compound & space group & system & functional & remark & volume [Å³/atom] & lab value \\
\hline
Sn$_{3}$As$_{5}$ & R3m & at 1 GPa & PBEsol & - & 23 & - \\
Cd$_{5}$SSe$_{2}$Te$_{2}$ & R3m & - & r2SCAN+D3(BJ) & - & 30 & - \\
Hg$_{4}$S$_{2}$SeTe & P3m1 & P3m1-ordered, unlike-pair fraction 20% & PBEsol & - & 29 & - \\
Tl$_{3}$AsSe$_{3}$ & R3m & - & r2SCAN & - & 30 & volume 28.50 Å³/atom (diffraction) \\
HfZr4O10 & I4/mmm & -0.75% biaxial strain in the (001) plane & PBEsol & - & 11 & - \\
MoZrTi2Si4 & Pmmm & - & PET-MAD-S 1.6 (machine-learned potential) & - & 15 & - \\
YB$_{6}$ & Pm$\bar{3}$m & - & r2SCAN & - & 10 & - \\
In$_{5}$N$_{2}$As$_{3}$ & R3m & [0001] axis strained uniaxially by +0.8% & r2SCAN & - & 23 & - \\
K4CrPtF12 & R-3m & +1.5% biaxial strain in the (0001) plane & MACE-MPA-0 (machine-learned potential) & - & 18 & - \\
ZrCrS$_{2}$ & Pmm2 & - & PBE & not the ground state & 16 & - \\
Pb2SnTiO6 & Pmm2 & - & PBE & - & 14 & - \\
cubic Y$_{2}$O$_{3}$ & Ia$\bar{3}$ & +1.2% equibiaxial strain in (001) & MACE-MPA-0 (machine-learned potential) & - & 16 & unstrained Y2O3 (Ia-3): volume 15.07 Å³/atom (298 K, diffraction) \\
GaInN$_{2}$ & Cm & - & LDA & - & 13 & - \\
SnGe$_{5}$Si$_{2}$ & R3m & at 3 GPa & PBE & - & 23 & - \\
C & R$\bar{3}$m & R$\bar{3}$m configuration 1 prior to optimization & rev-vdW-DF2 & - & 9 & C (Fd-3m): volume 5.67 Å³/atom (303 K, diffraction) \\
GeCSi6 & R3 & - & PBE & - & 16 & - \\
SrTi$_{2}$ZrO$_{6}$ & P4/mmm & at 8 GPa & PBE & - & 11 & - \\
CsKAs$_{2}$F$_{12}$ & P$\bar{1}$ & - & PBEsol & - & 16 & - \\
cubic perovskite KMnF$_{3}$ & Pm$\bar{3}$m & - & r2SCAN & not the ground state & 15 & volume 14.68 Å³/atom (240 K, diffraction) \\
InGa$_{2}$P$_{3}$ & I$\bar{4}$m2 & - & rev-vdW-DF2 & - & 23 & - \\
SrBaHf2O6 & P4/mmm & - & MACE-MPA-0 (machine-learned potential) & - & 15 & - \\
CoNi$_{3}$Ge$_{2}$Si$_{2}$ & Pm & +1.6% equibiaxial strain in (010) & PET-OMat-S (machine-learned potential) & - & 13 & - \\
double perovskite Ba$_{2}$NiMoO$_{6}$ & Fm$\bar{3}$m & - & PBEsol & - & 13 & volume 13.03 Å³/atom (diffraction) \\
W$_{2}$SeTe$_{3}$ & Pm & - & r2SCAN+D3(BJ) & - & 25 & - \\